{"compound": "ZnAl2O4 spinel", "space_group": "Fd-3m", "system": "+2.4% biaxial strain in the (001) plane, other dimensions held", "method": "DFT-PBEsol", "electron effective mass m* [m_e]": 0.32}
{"compound": "YSc₂InN₄", "space_group": "I4̄m2", "system": "+0.8% strain applied along the [110] axis", "method": "DFT-PBEsol", "electron effective mass m* [m_e]": 0.28}
{"compound": "RhCo2", "space_group": "C2/m", "system": "-1% uniaxial strain along [010]", "method": "DFT-PBEsol", "distance from rhodium to the furthest atom in its first coordination sphere [Å]": 2.626, "average transverse strain [%]": 0.295}
{"compound": "cubic BaFeO₃", "space_group": "Pm3̄m", "method": "RPBE", "DOS within ~0.2 eV of E_F [states/eV per atom]": 0.232, "near-E_F spin polarization [%]": -0.97, "highest spin moment of any atom [μ_B]": 3.097}
{"compound": "InAlO3", "space_group": "R32", "system": "+2% biaxial strain in the (10-10) plane", "method": "PET-MAD-S 1.6 (machine-learned potential)", "atomic volume [Å³/atom]": 10.8}
{"compound": "NaMoO₂", "space_group": "R3̄m", "system": "(0001) plane strained biaxially by +2.4%", "method": "DFT (r2SCAN)", "DOS within ~0.2 eV of E_F [states/eV per atom]": 0.296, "average electron speed at the Fermi level [10⁵ m/s]": 6.164}
{"compound": "In₃Al₂GaSe₆", "system": "nanosheet, lattice fixed to that of In₃Al₂GaS₆", "method": "DFT-PBEsol", "⟨d_NN⟩ [Å]": 2.504, "geometric thickness (center to center of the outermost atoms) [Å]": 5.288, "⟨d⟩ from the Se site to its 3 NNs [Å]": 2.511}
{"compound": "β-tridymite silica", "system": "(101̄0) plane strained biaxially by -1.6%", "method": "non-SCC DFTB (tight binding)", "strain energy per atom [meV per atom]": 6.252, "⟨σ_∥⟩ (tension positive) [GPa]": -3.857}
{"compound": "WSSe", "system": "nanosheet, isotropic in-plane strain of +1.5%", "method": "DFT-PBEsol", "remark": "without LO-TO splitting", "ω_max(Γ) [1/cm]": 413}
{"compound": "In2SSe2", "space_group": "P3m1", "system": "at 1.5 GPa", "method": "PBE+D3(BJ)", "cell length a [Å]": 3.885, "length of lattice vector c [Å]": 9.026, "density [g/cc]": 5.906, "⟨d_NN⟩ [Å]": 2.649, "shortest In–X distance (X in the first shell) [Å]": 2.538, "distance from indium to the furthest atom in its first coordination sphere [Å]": 2.913}
{"compound": "MgSnS₂", "space_group": "P4/mmm", "method": "DFT-PBEsol", "softest optical mode frequency at q = 0 (negative if unstable) [1/cm]": 98.06}
{"compound": "Au₃AgIn", "space_group": "P3m1", "method": "PBE+D3", "DOS within ~0.2 eV of E_F [states/eV per atom]": 0.329}
{"compound": "InGaO₃", "space_group": "P6₃/mmc", "system": "(0001) plane strained biaxially by -0.8%", "method": "DFT-PBE", "cell length a [Å]": 3.342, "length of lattice vector c [Å]": 12.31, "density [g/cc]": 6.485, "⟨d_NN⟩ [Å]": 2.013, "shortest O–X distance (X in the first shell) [Å]": 1.930, "distance from oxygen to the furthest atom in its first coordination sphere [Å]": 2.211, "measured": "unstrained InGaO3 (P63/mmc): a = 3.31, c = 12.039 Å (database record of J. Inorg. Nucl. Chem. 30)"}
{"compound": "rutile zinc fluoride", "space_group": "P4₂/mnm", "system": "+3% strain applied along the [001] axis", "method": "DFT-PBEsol", "electron effective mass m* [m_e]": 0.42}
{"compound": "SrSi₂ (strontium disilicide)", "space_group": "P4₁32", "system": "+2.25% biaxial strain parallel to (001), zero out-of-plane strain", "method": "DFT-PBEsol", "softest optical mode frequency at q = 0 (negative if unstable) [1/cm]": 57.17}
{"compound": "Ge₄P₂BrCl", "system": "nanosheet, +1.5% in-plane uniaxial strain perpendicular to the shortest lattice vector", "method": "DFT-PBEsol", "remark": "doubtful", "electron effective mass m* [m_e]": 0.61}
{"compound": "LaScHf₂O₇", "space_group": "C2/c", "system": "C2 chemical order, 33% hetero-pairs", "method": "DFT (r2SCAN)", "remark": "doubtful: it includes the strain energy of another functional's geometry", "E − E(C2 order, 100% unlike pairs) [meV per atom]": 41.13}
{"compound": "CuAu-ordered Ga2SbAs", "space_group": "P-4m2", "method": "DFT (r2SCAN)", "ΔH_f [eV/atom]": -0.31}
{"compound": "V₄C₂AsCl", "space_group": "P6̄m2", "method": "DFT-PBEsol", "atomic volume [Å³/atom]": 11.7}
{"compound": "Hf2TiSe6", "system": "sheet, +1% uniaxial strain along a shortest lattice vector", "method": "DFT (r2SCAN)", "conduction band minimum below the vacuum level [eV]": 5.33}
{"compound": "Ag6S2HCl", "space_group": "C2", "method": "PET-OMat-S (machine-learned potential)", "ΔH_f [eV/atom]": -0.10}
{"compound": "NbWC", "space_group": "P3m1", "method": "SevenNet-l3i5 (machine-learned potential)", "atomic volume [Å³/atom]": 13.7}
{"compound": "MnFeNi₆", "space_group": "P4/mmm", "method": "SCAN", "DOS within ~0.2 eV of E_F [states/eV per atom]": 0.437, "near-E_F spin polarization [%]": -33.54, "highest spin moment of any atom [μ_B]": 3.615}
{"compound": "FeB₂ (iron diboride)", "space_group": "Pnma", "system": "(010) plane strained biaxially by -2%", "method": "PET-OMat-S+D3(BJ) (machine-learned potential)", "remark": "without LO-TO splitting", "ω_max(Γ) [1/cm]": 962}
{"compound": "HfW₂Si₆", "space_group": "C2/m", "method": "DFT (r2SCAN)", "DOS within ~0.2 eV of E_F [states/eV per atom]": 0.201}
{"compound": "ScAlN₂", "space_group": "I4₁/amd", "method": "TPSS", "calculated smallest direct gap [eV]": 1.080}
{"compound": "SnSi₅C₆", "space_group": "P3m1", "system": "(0001) plane strained biaxially by +0.75%", "method": "GFN1-xTB (tight binding)", "atomic volume [Å³/atom]": 11.7}
{"compound": "V4O3F9", "space_group": "C2", "method": "PBE+U", "cell length a [Å]": 9.444, "unit-cell parameter b [Å]": 5.339, "length of lattice vector c [Å]": 9.245, "conventional unit cell angle β [deg]": 108.9}
{"compound": "SnGe", "space_group": "P63/mmc", "method": "DFT (r2SCAN)", "density [g/cc]": 6.557, "⟨d_NN⟩ [Å]": 2.894, "cell length a [Å]": 4.057, "length of lattice vector c [Å]": 6.798, "minimum distance from Sn to any other atom [Å]": 2.894}
{"compound": "Ga₂Al₂PN₃", "space_group": "Fmm2", "method": "DFT-PBE", "cell length a [Å]": 6.704, "unit-cell parameter b [Å]": 6.796, "length of lattice vector c [Å]": 9.281, "density [g/cc]": 4.185, "⟨d_NN⟩ [Å]": 1.991}
{"compound": "CrNiBAs", "space_group": "Pm", "system": "at 6 GPa", "method": "DFT-PBE", "DOS within ~0.2 eV of E_F [states/eV per atom]": 0.621}
{"compound": "MnNb₂O₆ (manganese niobate)", "space_group": "P4₂/mnm", "system": "lattice fixed to that of MgNb₂O₆", "method": "DFT-PBE", "highest spin moment of any atom [μ_B]": 4.524}